Computed values

compound; space group; system; theory; Néel temperature from energy mapping [K]; measured
BaFe2O4 (barium monoferrite); Cmc21, no. 36; -; r2SCAN+U fit to orders, Monte Carlo; 724; Néel temperature = 900 K
LaAc3Fe4O12; Pm, no. 6; transition: Néel; r2SCAN+U fit to orders, Monte Carlo; 748; -
LiMnO2; Pmmn; -; r2SCAN+U fit to orders, Monte Carlo; 141; Néel temperature = 261.5 K (by neutron diffraction, on a powder)
Fe2OF3; P21; -; r2SCAN+U fit to orders, Monte Carlo; 229; -
Na2MnH2O; Cc; transition: Néel; r2SCAN fit to orders, Monte Carlo; 411; -
4H-SrMnO3; P63/mmc; -; r2SCAN+U fit to orders, Monte Carlo; 150; Néel temperature = 270 K (4H, lower transition, three-dimensional order)
Cr2CCl2; P-3m1; transition: Néel; r2SCAN+rVV10 fit to orders, Monte Carlo; 1535; -
RbHgFeF6; F-43m, no. 216; transition: Néel; r2SCAN+U fit to orders, Monte Carlo; 20; -
Rb2NiMnCl6; P4/mmm; transition: Néel; r2SCAN+U+rVV10 fit to orders, Monte Carlo; 232; -
BaFe2Se2S2; C2/m, no. 12; transition: Néel; r2SCAN fit to orders, Monte Carlo; 720; -
KNiO2; P212121; transition: Néel; r2SCAN+U fit to orders, Monte Carlo; 483; -
CoTiO3 (cobalt titanate); R3c, no. 161; transition: Néel; r2SCAN+U fit to orders, Monte Carlo; 30; CoTiO3 (R-3): Néel temperature = 38 K (from the dielectric permittivity, on a single crystal)
Sr2Fe2O5; P4/mmm, no. 123; transition: Néel; r2SCAN+U fit to orders, Monte Carlo; 648; Sr2Fe2O5 (Ima2): Néel temperature = 700 K
MnSeO4 (manganese selenate); Cmcm, no. 63; -; r2SCAN+U fit to orders, Monte Carlo; 25; Néel temperature = 20.5 K (α, NiSO4 type)
MnFe2Se4; I222, no. 23; transition: Néel; r2SCAN fit to orders, Monte Carlo; 642; -
CoF3 (cobalt trifluoride); C2/c, no. 15; transition: Néel; r2SCAN fit to orders, Monte Carlo; 426; CoF3 (R-3c): Néel temperature = 460 K (Mössbauer spectroscopy)
K3Fe2F7; I4/mmm, no. 139; -; r2SCAN+U fit to orders, Monte Carlo; 69; -
HgMnS2; I-42d, no. 122; -; r2SCAN+rVV10 fit to orders, Monte Carlo; 238; -
FeTc3O12; R-3c; transition: Néel; r2SCAN fit to orders, Monte Carlo; 15; -
alpha-ferric oxide; R-3c, no. 167; transition: Néel; r2SCAN+U fit to orders, Monte Carlo; 785; Néel temperature = 948 K (hematite, natural)
AlRuO4; I41md, no. 109; transition: Néel; r2SCAN fit to orders, Monte Carlo; 193; -
VPSe3 (vanadium phosphorus triselenide); R-3, no. 148; transition: Néel; r2SCAN+rVV10 fit to orders, Monte Carlo; 279; -
RbMnP; P4/nmm, no. 129; transition: Néel; r2SCAN+rVV10 fit to orders, Monte Carlo; 386; -
NiHfF6; R-3, no. 148; -; r2SCAN+U fit to orders, Monte Carlo; 3; -
RbFeZnP2; Cccm, no. 66; transition: Néel; r2SCAN fit to orders, Monte Carlo; 606; -
Ba2Fe4Cr2O11; C2, no. 5; transition: Néel; r2SCAN+U fit to orders, Monte Carlo; 580; -
AgFeOBr2; P21/c, no. 14; transition: Néel; r2SCAN+U+rVV10 fit to orders, Monte Carlo; 206; -
FeSnF5; I4, no. 79; transition: Néel; r2SCAN+U fit to orders, Monte Carlo; 57; -
NaFe2OF5; Imm2; transition: Néel; r2SCAN+U fit to orders, Monte Carlo; 442; -
KFeO2 (potassium ferrite); Pna21, no. 33; transition: Néel; r2SCAN+U+rVV10 fit to orders, Monte Carlo; 786; KFeO2 (Pbca): Néel temperature = 1000 K (roughly, by neutron diffraction, on a powder)
LiFeS2; I-42d, no. 122; transition: Néel; r2SCAN fit to orders, Monte Carlo; 1134; -
Tl2NiMnCl6; P4/mmm; transition: Néel; PBE+U fit to orders, Monte Carlo; 142; -